Computed values

V2CO (P63/mmc), +2.4% shear strain between [0001] and [1-100] | HISS | calculated band gap 0.0 eV
AgHgKS2 (P-1) | HSE03 | calculated band gap 1.1 eV
Al2In3PSb4 (C2), +3% biaxial (001) strain at constant perpendicular cell length | hybrid DFT (HSE06) | calculated band gap 0.6 eV
Gd2InPd6 (P-3m1), [0001] axis strained uniaxially by +1.5% | EV93 | calculated band gap 0.0 eV
fcc Ni, [111] axis strained uniaxially by +1.5% | vdW-DF-cx | calculated band gap 0.0 eV; vs experiment: unstrained Ni (Fm-3m): band gap 0 eV (a metal, no gap)
C5H5BO4 (P2_1/c), -1.2% isotropic strain within the (001) plane | DD-RSH-CAM | calculated band gap 5.2 eV
BiLi2O6Ta (R3), +1.5% shear deformation between [0001] and [11-20] | hybrid DFT (HSE06) | calculated band gap 3.0 eV
TaRe3S5Te3 (Pm) | HSE06+D3(BJ) | calculated band gap 0.0 eV
Al4Pt3 (R-3m) | MS2 | calculated band gap 0.0 eV
CaLu3Se4 (Cmmm) | optB88-vdW | calculated band gap 0.0 eV
AlGa4P5 (I-4m2), at 4.5 GPa | hybrid DFT (HSE06) | calculated band gap 2.2 eV
Cs3SF (Pm-3m), on the lattice of Rb3SF | evGW@r2SCAN | calculated band gap 5.0 eV